Calculated properties

α-Gd2Si2O7, (010) facet / r²SCAN / surface energy per unit area: 0.9 J m⁻²
Sc4GeTe4 [#72] / HSE06 / computed VBM–CBM gap: 0.0 eV
MgCu2SiTe4 [#121], (001) facet / r²SCAN / surface energy per unit area: 0.3 J m⁻²
Ni2V4O9 [Cc] / r2SCAN+U with independent particles and r2SCAN+U's gap, where absorption reaches 1 per μm / photon energy at which the absorption coefficient reaches 1 μm⁻¹: 0.48 eV
Sr4LiB3N6 [#229] / r2SCAN+rVV10 / B_0: 82 GPa
GaLaTe2 [#166], temperature: 900, bands: hse06, carriers: electrons, doping: 19 / AMSET without the carriers' screening of phonons (r2SCAN's bands fitted to HSE06's, with spin-orbit coupling) / Seebeck coefficient calculated with AMSET at 900 K and an electron concentration of 10¹⁹ cm⁻³: -469 μV/K / n-type PF_max at 900 K calculated with AMSET: 14.9 μW/(cm K²) / peak n-type thermoelectric power factor S²σ at 900 K along the most favorable axis, from AMSET: 19.5 μW/(cm K²) / thermoelectric power factor (PF) anisotropy ratio, best/worst axis, with electron doping optimised for the best axis (AMSET, T = 900 K): 3.5 / peak dimensionless figure of merit for electron carriers at 900 K with an assumed phonon thermal conductivity κ_ph: 0.82
Y12Pd6Al [Im-3], (532) surface / r²SCAN / surface energy per unit area: 1.2 J m⁻²
Ti2ZrHfP2 [#107] / r²SCAN / B_0: 162 GPa
Ba2ZnWO6 [Fm-3m] / AMSET without the carriers' screening of phonons (r2SCAN's bands fitted to HSE06's, with spin-orbit coupling) / relative contribution of polar optical phonons to electron scattering in the pure crystal at 600 K: 100 % / thermoelectric power factor (PF) anisotropy ratio, best/worst axis, with electron doping optimised for the best axis (AMSET, T = 600 K): 1.0 / peak n-type thermoelectric power factor S²σ at 600 K along the most favorable axis, from AMSET: 3.3 μW/(cm K²) / electrical conductivity σ calculated with AMSET for 10¹⁹ cm⁻³ electron doping at 600 K: 2 S/cm / electron drift mobility μ computed using AMSET at a carrier density of 10¹⁹ cm⁻³ and 600 K: 2 cm² V⁻¹ s⁻¹
tetragonal VPrO4 [#141] / DD-RSH-CAM (remark: 4f levels left out) / computed VBM–CBM gap: 6.2 eV; vs measured: band gap 3.06 eV (optical absorption)
CaAl2P2 [P63/mmc] / r2SCAN's bands fitted to HSE06's (with spin-orbit coupling) / input bandgap (HSE06+SOC): 0.84 eV
Ge4SiSe6 [#9] / AMSET (on r2SCAN's bands) / electron mobility in the photodiode: 9.4 cm² V⁻¹ s⁻¹ / hole mobility in the photodiode: 9.9 cm² V⁻¹ s⁻¹
IrHf3 [#121], (101) facet / r²SCAN / surface energy per unit area: 2.0 J m⁻²
AlMoGe [#153] / phonons alone in r2SCAN, at 300 K / r2SCAN electron mean free path at 300 K, including any spin-orbit correction: 3.3 nm / intrinsic (phonon-limited) resistivity ρ at 300 K: 65.53 micro-ohm cm
LaCaN4 [#123] / r²SCAN / atomic volume: 14 Å³/atom
RbW2O6 [R3m], (0001) surface / r²SCAN / surface energy per unit area: 0.7 J m⁻²
ZnLi2GeSe4 [#82] / r²SCAN / B_0: 38 GPa
ZrSc2N2 [#71] / isotropic Eliashberg theory in r2SCAN / superconducting transition temperature from isotropic Eliashberg theory: 0.6 K
Sr3SiO5 [#130], (111) facet / r²SCAN / surface energy per unit area: 1.1 J m⁻²
Ir5TiSc2B2 [#127] / r2SCAN+rVV10, for the best-conducting or the mean polarisation (remark: above a zero of ε1 at 1.14 eV that is too damped to count) / energy ħω_pl of the lowest plasma resonance (highest-conductivity or mean polarisation): 21.71 eV
FeAgCl5 [#15], (110) facet / r2SCAN+rVV10 (remark: perhaps lowered by a distortion) / surface energy per unit area: 0.2 J m⁻²
Cd2TeSe [#115] / derived from AMSET without the carriers' screening of phonons (r2SCAN's bands fitted to HSE06's, with spin-orbit coupling), and from the phonons' Boltzmann equation (r2SCAN+rVV10) / peak p-type ZT at 600 K with the lattice thermal conductivity scaled from 300 K: 0.297
Cd4ZnS5 [R3m] / G0W0 with spin-orbit coupling / computed VBM–CBM gap: 2.5 eV
Cu2Nb3 [#139] / r2SCAN+rVV10 / B_0: 177 GPa
Pb3Au [#121] / r2SCAN+rVV10 / net magnetization: 0.0 Bohr magnetons per atom
GaTi2Ge3 [#38] / linear response in PBEsol / electron-phonon coupling strength: 0.20
CrLa2O6 [#15] / r²SCAN / modulus of rigidity (G): 37 GPa / Young's modulus of elasticity: 100 GPa
Bi2AgSe3Cl [#11] / HSE06 / computed VBM–CBM gap: 1.1 eV
Zn3Mg2TeS4 [#119] / r2SCAN, harmonic / lowest zone-centre optical mode frequency calculated with r2SCAN (negative if imaginary): 45 cm-1 / highest q = 0 phonon frequency from the analytic part of the r2SCAN dynamical matrix: 387 cm-1 / ω_min at cell-doubling q-points (r2SCAN, negative if imaginary): 20 cm-1 / highest frequency in the r²SCAN phonon dispersion: 387 cm-1 / centre of gravity of the r²SCAN vibrational density of states: 205 cm-1 / ratio of upper to lower edge energy of the lowest-energy phonon gap with the r2SCAN meta-GGA (taken as 1 if gapless): 1
Al2CaSrSi2N6 [#1] / DD-r2SCANH with spin-orbit coupling / bandgap difference (lowest direct − fundamental, DD-r2SCANH): 0.00 eV
HoRu2B2 [Fddd] / r²SCAN / atomic volume: 14 Å³/atom
MoGeSi [#153] / r²SCAN / modulus of rigidity (G): 140 GPa / Young's modulus of elasticity: 340 GPa